Within r2SCAN, GeTiO4 (space group No. 216) ((001) biaxial strain, ε = -3%) is found to have an E(ε) − E(0) of 9.962 meV per atom and a mean in-plane stress σ_∥ (positive = tensile) of -2.217 GPa.
Within PBEsol, rock-salt copper(II) oxide (at 16 gigapascals) is found to have a DOS(E_F) of 0.656 states/eV per atom and an avg. Fermi velocity v_F of 5.036 10⁵ m/s.
Pd6Si2Ge (space group No. 143) was studied in revTPSS, where its calculated band gap equals 0.0 eV.
Within MACE-MPA-0 (machine-learned potential), titania (space group No. 152) is found to have a V/N of 20 Å³ per atom. Measurements on TiO2 (P42/mnm) find a volume of 10.41 Å³/atom (diffraction).
Within LDA, τ-manganese aluminum (space group No. 123) is found to have a near-Fermi-level density of states (DOS, window half-width ≈ 0.2 eV) of 0.516 states/eV per atom, an avg. Fermi velocity v_F of 4.814 10⁵ m/s, a spin polarisation of the electronic states near the Fermi level of -39.35 %, a Hill-averaged shear modulus G_H of 92.84 GPa, an isotropic Young's modulus in the Voigt–Reuss–Hill (VRH) scheme of 232.0 GPa and an elastic constant C11 of 332.0 GPa.
Within EAM (force field), Fe2Co2Pd (space group No. 107) ((100) biaxial strain, ε = +0.75%) is found to have a V/N of 12 Å³ per atom.
Within PBEsol, In2Ga3Al3N8 (space group Pm) (remark: doubtful: it includes the strain energy of another functional's geometry) is found to have a ΔE_f of -0.9 eV per atom.
SrCaH4 (space group No. 31) (lattice parameters set to BaCaH4 values) was studied in PBE, where its mean distance to the closest neighbouring atom equals 2.424 Å and its average distance from the Sr site to its 9 nearest neighbors equals 2.646 Å.
Within PBEsol, NiNbO4 (space group No. 13) is found to have a near-Fermi-level density of states (DOS, window half-width ≈ 0.4 eV) of 0.339 states/eV per atom, a spin polarisation of the electronic states near the Fermi level of 67.20 % and a largest on-site spin moment of 0.728 μ_B.
Within r2SCAN, Ta4AlC3 (space group No. 194) ((0001) biaxial strain, ε = -2.4%) is found to have a V/N of 12 Å³ per atom. In the lab, unstrained Ta4AlC3 (P63/mmc) shows a volume of 12.64 Å³/atom (293 K, diffraction).
Pb2CGe (space group No. 160) was studied in PBE, where its ΔE_f equals 1.0 eV per atom.
barium cadmium tantalate (space group No. 164) ((0001) biaxial strain, ε = +1.5%) was studied in SevenNet-0 (machine-learned potential), where its V/N equals 15 Å³ per atom.
Within PBE+D3(BJ), MoSeTe (space group No. 156) (at 2 gigapascals) is found to have a V/N of 21 Å³ per atom.
Within PBEsol, FePtNi6 (space group No. 123) is found to have a lattice constant a of 3.551 Å, a lattice constant c of 7.062 Å, a density of 11.25 g/cc, a mean distance to the closest neighbouring atom of 2.465 Å, a minimum first-shell coordination distance d_min of Pt of 2.511 Å and a longest center-to-vertex distance in the Pt coordination polyhedron of 2.559 Å.
Within PBE, InGa3P4 (space group No. 160) (uniaxially strained by +2.4% along [1-100], zero transverse strain) is found to have an electron band mass of 0.07 m₀.
Within PBEsol, BaPbTi2O6 (space group No. 38) (at 9 gigapascals) is found to have a lattice constant a of 7.771 Å, a unit-cell edge length b of 5.519 Å, a lattice constant c of 5.529 Å, a density of 7.510 g/cc, a mean distance to the closest neighbouring atom of 2.052 Å and a minimum first-shell coordination distance d_min of Pb of 2.572 Å.
NbWO4 (space group No. 14) (at 4 gigapascals) was studied in HSEsol, where its calculated band gap equals 0.0 eV.
Within HSE06@PBE, HfZr2SiO8 (space group No. 82) (at 20 gigapascals) is found to have a calculated band gap of 6.3 eV.
AuCu5Sn4Bi2 (space group No. 8) was studied in PET-OMAD-S (machine-learned potential), where its Hill-averaged shear modulus G_H equals 29.57 GPa, its isotropic Young's modulus in the Voigt–Reuss–Hill (VRH) scheme equals 79.27 GPa, its ν (Hill average) equals 0.340, its longitudinal acoustic velocity (polycrystalline average) equals 3.526 km s⁻¹, its S-wave velocity of the polycrystalline material equals 1.735 km s⁻¹ and its Debye temperature from elastic constants equals 214.3 K.
Within PBE, InAl5P6 (space group No. 8) is found to have a calculated minimum direct energy gap of 1.607 eV.
Within PBE, Cs4Sb3Br3 (space group No. 8) is found to have a ΔE_f of -1.2 eV per atom.
Within PBEsol, In2PAs (space group No. 115) (+1.5% axial strain in the [001] direction) is found to have a lattice constant a of 4.211 Å, a lattice constant c of 6.070 Å, a density of 5.177 g/cc, a mean distance to the closest neighbouring atom of 2.581 Å, a minimum first-shell coordination distance d_min of As of 2.625 Å and a longest center-to-vertex distance in the As coordination polyhedron of 2.625 Å.
YSc5N6 (space group Pmmm) was studied in PET-MAD-S 1.6 (machine-learned potential), where its V/N equals 12 Å³ per atom.
Within r2SCAN, Sc5InN6 (space group No. 10) (under biaxial strain of +2.4% in the (001) plane, other dimensions fixed) is found to have an electron band mass of 0.34 m₀.
Within MACE-MPA-0 (machine-learned potential), ScIn2GaN4 (space group C2/m) is found to have a V/N of 12 Å³ per atom.
Within PBEsol, AlIn3Sb2Bi2 (space group No. 42) (uniaxially strained by +2% along [010], zero transverse strain) is found to have a near-Fermi-level density of states (DOS, window half-width ≈ 0.2 eV) of 0.327 states/eV per atom.
Li3MnB3O7 (space group No. 2) was studied in r2SCAN, where its largest on-site spin moment equals 4.560 μ_B.
HfTiW2Si4 (space group No. 25) was studied in r2SCAN, where its V/N equals 16 Å³ per atom.
Within PBEsol, CaMg2Bi2 (space group No. 164) (uniaxially strained by +1% along [1-100], zero transverse strain) is found to have a calculated band gap of 0.4 eV.
InGa2N2As (space group No. 156) was studied in PBEsol, where its V/N equals 16 Å³ per atom.
Within r2SCAN, Ga3Al3N5As (space group Cm) (+1% biaxial strain in the (001) plane) is found to have a near-Fermi-level density of states (DOS, window half-width ≈ 0.4 eV) of 0.036 states/eV per atom.
In2AsSb (space group P-4m2) was studied in LDA, where its V/N equals 31 Å³ per atom.